{"formula": "Cr2I2ClBr3", "case": "sheet, +0.5% biaxial strain in its plane", "xc": "HSE06", "largest spin moment on one atom [μB]": 3.104}
{"formula": "orthorhombic Ag2MnNiF7", "sg": "Imma", "xc": "PBE+U", "largest spin moment on one atom [μB]": 3.890}
{"formula": "CdI2-type FeBr2", "sg": "P-3m1", "case": "+1% uniaxial strain along [11-20]", "experiment": "unstrained FeBr2 (CdI2 type, P-3m1): ordered moment 4.4 μB (for Fe, extrapolated to 0 K)", "xc": "HSE06", "largest spin moment on one atom [μB]": 3.628}
{"formula": "VTiNbO6", "sg": "Cm", "case": "-3% biaxial strain in the (001) plane", "xc": "PBE", "largest spin moment on one atom [μB]": 1.553, "energy relative to the unstrained cell [meV/atom]": 17.96, "mean in-plane stress, positive in tension [GPa]": -7.668}
{"formula": "CuCr2O4", "sg": "Imma", "experiment": "CuCr2O4 (Fddd): ordered moment 2.61 μB (for Cr, 2 K, neutron powder diffraction)", "xc": "revPBE", "largest spin moment on one atom [μB]": 2.148}
{"formula": "CeCu2Ge2", "sg": "I4/mmm", "experiment": "ordered moment 0.74 μB (ThCr2Si2 type, for Ce)", "xc": "AM05", "largest spin moment on one atom [μB]": 0.394}
{"formula": "orthorhombic Ni2BiAsO6", "sg": "Cmcm", "xc": "r2SCAN", "largest spin moment on one atom [μB]": 1.670}
{"formula": "monoclinic FeOCl", "sg": "P2/c", "case": "-1% uniaxial deformation along [100]", "xc": "HSE03", "largest spin moment on one atom [μB]": 3.881}
{"formula": "LuTiAl2O6", "sg": "P4/mmm", "xc": "PBEsol+U", "largest spin moment on one atom [μB]": 0.998}
{"formula": "orthorhombic In2MnO5", "sg": "Cmc21", "xc": "r2SCAN", "largest spin moment on one atom [μB]": 2.960}
{"formula": "tetragonal CdFeTe2", "sg": "P-4m2", "case": "+3% biaxial strain in (001), no Poisson relaxation", "xc": "PBEsol", "largest spin moment on one atom [μB]": 3.219}
{"formula": "tetragonal CsKMn2F6", "sg": "P4/mmm", "xc": "r2SCAN", "largest spin moment on one atom [μB]": 4.600}
{"formula": "orthorhombic NdOCl", "sg": "Cmme", "xc": "r2SCAN", "largest spin moment on one atom [μB]": 2.680}
{"formula": "rhombohedral Ni3TeO6", "sg": "R3", "case": "(0001) plane strained biaxially by -2%", "experiment": "unstrained Ni3TeO6 (R3): ordered moment 2.03 μB (for Ni, neutron powder diffraction)", "xc": "SCAN", "largest spin moment on one atom [μB]": 1.671}
{"formula": "weberite-type Na2NiAlF7", "experiment": "Na2NiAlF7 (phase not stated): ordered moment 1.1 μB (for Ni, 4.2 K, neutron diffraction)", "xc": "PBE+U", "largest spin moment on one atom [μB]": 1.840}
{"formula": "ZrCr3N4", "sg": "Cmmm", "xc": "PBE", "remark": "not the ground state", "largest spin moment on one atom [μB]": 2.370}
{"formula": "Cs3FeZn2F9", "sg": "P63/mmc", "xc": "PBE+U", "largest spin moment on one atom [μB]": 3.790}
{"formula": "spinel CdCr2S4", "sg": "Fd-3m", "case": "AFM, alternating (001) planes", "experiment": "CdCr2S4 (normal cubic spinel, Fd-3m): ordered moment 3 μB (single crystal, for Cr, 2 K, SQUID magnetometry)", "xc": "LAK", "largest spin moment on one atom [μB]": 2.959}
{"formula": "trigonal Zn2V2Nb2O9", "sg": "P-3c1", "xc": "r2SCAN", "largest spin moment on one atom [μB]": 2.440}
{"formula": "orthorhombic LiEuAs", "sg": "Pnma", "xc": "PBE+U", "largest spin moment on one atom [μB]": 6.740}
{"formula": "gamma-NaFeO2", "experiment": "NaFeO2 (β, Pna21): ordered moment 4.2 μB (for Fe, 290 K)", "xc": "r2SCAN", "largest spin moment on one atom [μB]": 3.870}
{"formula": "rhombohedral Bi2FeAlO6", "sg": "R-3", "xc": "HSE06", "largest spin moment on one atom [μB]": 4.214}
{"formula": "tetragonal Hf5Mn2Bi", "sg": "I4/mcm", "xc": "PBE", "largest spin moment on one atom [μB]": 0.880}
{"formula": "GaVCGe", "sg": "P3m1", "case": "at 3 GPa", "xc": "revPBE", "remark": "doubtful", "largest spin moment on one atom [μB]": 1.184}
{"formula": "tetragonal Pb2TiRuO6", "sg": "P4/mmm", "xc": "LDA", "remark": "doubtful", "largest spin moment on one atom [μB]": 0.000}
{"formula": "trigonal HgMnGaF6", "sg": "P321", "xc": "PBE+U", "largest spin moment on one atom [μB]": 4.690}
{"formula": "orthorhombic Ti3VO8", "sg": "Immm", "xc": "PBE", "largest spin moment on one atom [μB]": 0.878}
{"formula": "trigonal Na2NiO2", "sg": "P-3m1", "xc": "LDA (VWN)+U", "largest spin moment on one atom [μB]": 1.538}
{"formula": "monoclinic Li4Co3OF8", "sg": "Cm", "xc": "HSE06", "largest spin moment on one atom [μB]": 2.664}
{"formula": "HfCrN2", "sg": "Imm2", "xc": "PBE", "largest spin moment on one atom [μB]": 1.997}
{"formula": "rhombohedral Cu2SnGeO6", "sg": "R3", "xc": "AM05+U", "largest spin moment on one atom [μB]": 0.624}
{"formula": "NaVAs2O7", "sg": "C2", "xc": "r2SCAN", "largest spin moment on one atom [μB]": 1.840}